Mg3HgS2Se2 (Pmm2, no. 25) by PET-OMat-S (machine-learned potential) => GH 17.00 GPa, Young's modulus E in the Hill approximation 45.65 GPa
SnSeTe, sheet, on the lattice of WSeTe by DFT-PBEsol (remark: doubtful) => density of states within about 0.2 eV of the Fermi energy 0.489 states/eV per atom
NbWTe3S, freestanding sheet by rev-vdW-DF2 => workfunction 5.05 eV
Ge2Bi2Te5 (Cm, no. 8), +1% (100) biaxial strain by DFT-PBEsol => average volume per atom 33.1 Å³ per atom
TaNb2C3 (Cm) by DFT-r2SCAN => ρ 9.625 g cm⁻³, average distance from each atom to its closest neighbor 2.261 angstrom, cell length a 7.801 angstrom, unit-cell edge length b 3.055 angstrom, c-axis lattice parameter 6.020 angstrom, β (conventional cell) 104.4 degrees
chalcopyrite CuGaSe2, +1% axial strain along [001] at fixed cross-section by GLLB-SC => calculated Eg (direct) 1.002 eV [measured: unstrained CuGaSe2 (I-42d): band gap 1.7 eV (experimental value quoted from Samanta)]
TaW2MoSe8 (Pmm2, no. 25) by optB88-vdW => average volume per atom 21.8 Å³ per atom
Pb2CoVO6 (Pmm2, no. 25) by DFT-PBEsol => net magnetization 0.40 μB per atom